First-principles data

Task: estimate the DFT (r2SCAN) result for antiperovskite AlNSc$_{3}$.
Answer: computed E$_{gap}$ 0.00 eV

Task: estimate the DFT-PBE result for Cs$_{7}$Li$_{2}$O$_{8}$Si$_{2}$ in P$\bar{1}$, #2.
Answer: ΔH$_{f}$ -1.94 eV atom⁻¹

Task: estimate the B3LYP-D3(BJ) result for SiMe(C(C(F)(F)F)(C(F)(F)F)C(F)(F)F)Cl2, 300 °C.
Answer: transition state energy E$_{TS}$ on the oxide surface 0.99 eV and reaction energy on oxide -0.58 eV

Q: What does our DFT code (rVV10) give for ATS-type SiGeO4 with 12 S bridges?
A: The low-frequency dielectric constant is 5.02, the −ΔE$_{ads}$(H$_{2}$O) is 41.2 kJ/mol and the ρ$_{calc}$ is 2.17 g/cm3.

Q: What does hybrid DFT (HSE06) give for AsK$_{3}$Pt in Cmcm, #63?
A: The computed E$_{gap}$ is 0.00 eV.

Task: estimate the PET-MAD, on a structure that it relaxed and DFT didn't result for the (0001) surface plane of CuNiSi in P6$_{3}$/mmc, #194.
Answer: E$_{ads}$(C) (MLIP relaxation and energy) 3.16 eV, E$_{ads}$(O) (MLIP relaxation and energy) -0.13 eV and carbon adsorption energy minus oxygen adsorption energy with structures relaxed and evaluated by a machine-learning potential 3.29 eV

Q: What does r2SCAN+U ΔSCF give for calcium silicon nitride (CaSiN$_{2}$) in I$\bar{4}$2d, #122?
A: The ΔE$_{Stokes}$(Eu²⁺) is 0.18 eV.

Q: What does DFT (r2SCAN) give for GdKO$_{2}$ in R$\bar{3}$m, #166?
A: The computed smallest valence-to-conduction band separation at the same k-point is 4.23 eV.

Task: estimate the DFT code (LDA, charged gate) result for CN|Si1Ge1|Br at −1.5% strain with 20×10¹² electrons per cm².
Answer: energy-gap Stark shift -68 meV and t$_{CET}$ 1.67 nm

Task: estimate the PBE bands corrected to HSE06 with PBE electron-phonon scattering, in energy-diffusion and device equations result for 2H-GaN (thickness 40 µm, doping 2e15 cm⁻³).
Answer: V$_{BD}$ 3950 V

Q: What does r2SCAN+U give for the neutral O vacancy (V$_{\mathrm{O}}$) in zinc dichromate (ZnCr$_{2}$O$_{7}$) in C2, #5?
A: The total magnetic moment change ΔM upon vacancy formation is 2 Bohr magnetons.

Task: estimate the r2SCAN+rVV10 result for the (111) surface plane of CaNi$_{4}$Yb in F$\bar{4}$3m, #216.
Answer: surface energy γ 1.57 J m-2

Task: estimate the PBE bands corrected to HSE06 with PBE electron-phonon scattering, in energy-diffusion and device equations result for a 20-µm-thick zinc-blende BP drift layer with a doping concentration of 3×10¹⁵ cm⁻³.
Answer: V$_{BD}$ 514 V and peak breakdown field 0.770 MV/cm

Task: estimate the DFT-PBE result for Th2PtCu3Sn4 in P-4m2.
Answer: crystal density 10.16 g/cm3, formation energy ΔE$_{cp}$ relative to the most competing phases 52 meV atom⁻¹, E$_{coh}$ per atom 4.58 eV atom⁻¹ and density of states at the Fermi level 0.41 per eV per atom

Task: estimate the DFT (r2SCAN) result for HPt$_{2}$Sr$_{2}$ in Pmmn, #59.
Answer: net magnetic moment μ 0.00 μ_B/atom

Q: What does DFT-PBE give for B$_{4}$BaRu$_{4}$ in P4$_{2}$/n, #86?
A: The crystal density is 8.17 g/cm3, the formation energy ΔE$_{cp}$ relative to the most competing phases is 48 meV atom⁻¹, the E$_{coh}$ per atom is 6.23 eV atom⁻¹ and the density of states at the Fermi level is 0.81 per eV per atom.

Task: estimate the VASP (PBEsol) result for tantalum-doped WS$_{2}$ with a dopant concentration of 10^18.35 cm⁻³, grown at 700 °C and anion share 0.1.
Answer: decimal logarithm of the hole number density per cubic centimetre 17.82, acceptor binding energy 0.110 eV, log₁₀ solid solubility (cm⁻³) 20.75 and supersaturation in energy terms -1.07 eV

Q: What does DFT (r2SCAN) give for FeB-type hafnium monosilicide in Pnma, #62?
A: The Wulff-averaged surface energy is 1.81 J m-2, the percentage of total facet area from the dominant form in the equilibrium morphology is 38 %, the equilibrium crystal shape (ECS) flatness is 1.04, the elongation of the equilibrium crystal habit is 1.18, the Wadell sphericity of the Wulff polyhedron is 0.92 and the formation energy of a 5 nm nanoparticle is -0.608 eV atom⁻¹.

Task: estimate the VASP (PBEsol) result for CuGaO$_{2}$:Mg (N_Mg = 10^20.3 cm⁻³, T$_{growth}$ = 630 °C, anion share = 0.6, Cu share = 1).
Answer: decimal logarithm of the hole number density per cubic centimetre 19.42, acceptor binding energy 0.452 eV and log₁₀ of the concentration of compensating charges in cm⁻³ 14.53

Task: estimate the DD-RSH-CAM with spin-orbit coupling result for K2HfO3 in Pnma.
Answer: computed E$_{gap}$ 7.19 eV

Q: What does DFT (r2SCAN) give for the (0001) surface of PrMgGa in P-62m?
A: The surface energy γ is 1.23 J m-2.

Q: What does DFT (r2SCAN) give for Mg$_{4}$PrY in P4/nmm, #129 (remark: 4f moments left out)?
A: The net magnetic moment μ is 0.02 μ_B/atom.

Task: estimate the hybrid DFT (HSE06) result for H$_{4}$K$_{2}$Pd in I4/mmm, #139.
Answer: computed smallest valence-to-conduction band separation at the same k-point 3.93 eV

Q: What does DFT (r2SCAN) give for Cu$_{4}$GdLa in P6/mmm, #191?
A: The average volume per atom is 19.5 Å³/atom.

Task: estimate the DFT (r2SCAN) result for B2 rhodium aluminide in Pm$\bar{3}$m, #221.
Answer: ΔH$_{f}$ -1.17 eV atom⁻¹
In experiments on it, the formation enthalpy is -212.7 kJ/mol, or -1.102 eV/atom (powder, direct synthesis calorimetry).

Task: estimate the DFT (r2SCAN) result for AgPdPt in Imm2, #44.
Answer: average volume per atom 15.7 Å³/atom

Task: estimate the r2SCAN+rVV10 result for the (103) surface plane of CsPt$_{2}$Sb$_{2}$ in I4/mmm, #139 (remark: perhaps lowered by a distortion).
Answer: surface energy γ 0.49 J m-2

Task: estimate the DFT-PBE result for InNi$_{2}$Y$_{3}$ in Amm2, #38.
Answer: average volume per atom 22.8 Å³/atom

Task: estimate the learned potential, on a structure that it relaxed and DFT didn't result for the (001) surface plane of CuLuOSe in P4/nmm, #129.
Answer: adsorption energy of CO predicted by a machine-learned interatomic potential on its own optimized structure, with no DFT optimization -0.50 eV

Q: What does DFT (r2SCAN) give for MnAl12 in Im-3?
A: The ΔH$_{f}$ is -0.07 eV atom⁻¹.

Task: estimate the DFT code (PBEsol) result for Si: silicon with 1 As and 2 Ga added, and 1 Si removed, structure cc8bd9.
Answer: energy difference ΔE with respect to the starting configuration 0.02 eV

Q: What does r2SCAN+rVV10 give for the (001) surface plane of scandium oxybromide (ScOBr) in Pmmn, #59?
A: The ionization potential (semilocal DFT) is 7.59 eV and the semilocal EA is 3.78 eV.